crystal  symmetry  system  measured  functional  remark  result
C$_2$H$_6$Cd  P2$_1$/c  at 1 GPa  -  HSE06+D3  -  computed band-gap energy 4.92 eV
Mo2AlN  P63/mmc  -  -  PBEsol  -  cell volume per atom 12.6 Å^3/atom
ScZr4TiGe4  P4/m  -  -  PET-OMat-S (machine-learned potential)  -  modulus of rigidity (Hill average) 67.08 GPa; VRH Young's modulus 168.5 GPa; c$_{11}$ 202.8 GPa; c$_{12}$ 56.76 GPa; c$_{13}$ 87.39 GPa; c$_{33}$ 167.1 GPa
AgRuF$_6$  R$\bar{3}$  -  -  r2SCAN  -  computed band-gap energy 0.81 eV
niobium diphosphide (NbP$_2$)  C2/m  +1% biaxial strain in the (001) plane  -  HSE06  doubtful: the cell isn't fully relaxed  cell volume per atom 15.9 Å^3/atom
Al$_4$CuPt$_2$  I4/mmm  -  -  PET-OMat-S (machine-learned potential)  -  incompressibility 115 GPa
Sr$_5$N$_2$Se$_2$  C2/m  -3% biaxial strain in the (001) plane  -  PBEsol  -  cell volume per atom 24.8 Å^3/atom
C15 yttrium dialuminide  -  -  density 3.933 g/cm³ (X-ray density), a = 7.863 Å (powder XRD)  PBEsol  -  theoretical density 3.988 g/cm^3; mean nearest-neighbour distance 2.919 Å; unit cell dimension a 7.807 Å; ⟨d$_{NN}$⟩ (Y site, 16-fold coordination) 3.273 Å
Zn$_2$PdMg$_4$  R$\bar{3}$m  -  -  PBEsol  -  cell volume per atom 18.2 Å^3/atom
uranium diantimonide (USb$_2$)  P4/nmm  -  density 10.04 g/cm³ (tetragonal), a = 4.281, c = 8.759 Å (Cu2Sb type)  PBEsol  not the ground state  theoretical density 10.39 g/cm^3; mean nearest-neighbour distance 3.049 Å; unit cell dimension a 4.250 Å; length of lattice vector c 8.523 Å; average distance from the Sb site to the atoms in its nearest-neighbour shell 3.093 Å
gallium ferrite (FeGaO$_3$)  P6$_3$/mmc  spins parallel  FeGaO3 (Pna21): ordered moment 3.9 μB (for Fe, Fe1 site)  LDA+U  -  largest atomic spin magnetic moment 4.285 μ_B
SnSr$_3$Se  Pm$\bar{3}$m  -  -  PBEsol  -  cell volume per atom 37.7 Å^3/atom